Calculated properties

crystal, space group, case, functional, remark, result, expt.
Ti2TaNb2N5, C2/m, "(010) biaxial strain, ε = +2%", SevenNet-l3i5 (machine-learned potential), -, average volume per atom 10.6 A^3/atom, -
β-Lu2Si2O7, -, keeping the In2Si2O7 lattice, DFT (PBE), without LO-TO splitting, highest Γ-point phonon frequency 1082 1/cm, -
AlB3Sb4, C2/m, -, rVV10, -, average distance from the Sb site to its first coordination shell 2.356 Å, -
MnFe2Ni9, P-3m1, "under biaxial strain of +3% in the (0001) plane, other dimensions fixed", DFT (PBE), -, magnetization M 1.24 Bohr magnetons per atom, -
ordered W0.75Mo0.25O3, P4, +1% [001] uniaxial strain, DFT (PBE), -, strain energy Es 0.549 meV/atom; σ_uniaxial (tensile > 0) 1.117 GPa, -
Co, Fd-3m, -, DFT (LDA), doubtful, mean density of states in a window of roughly ±0.2 eV centred on EF 1.565 states/eV per atom; spin polarization P close to the Fermi level -58.90 %, -
alpha-GeSe, Pnma, -3% [001] uniaxial strain, PBE0@PBE, -, calculated bandgap energy 1.59 eV, "unstrained GeSe (Pnma): band gap = 1.13 eV (single crystal, room-temperature absorption)"
ordered Ga0.5Al0.5N, P3m1, "(11-20) biaxial strain, ε = -0.8%", CHGNet 0.3.0 (machine-learned potential), -, average volume per atom 11.1 A^3/atom, -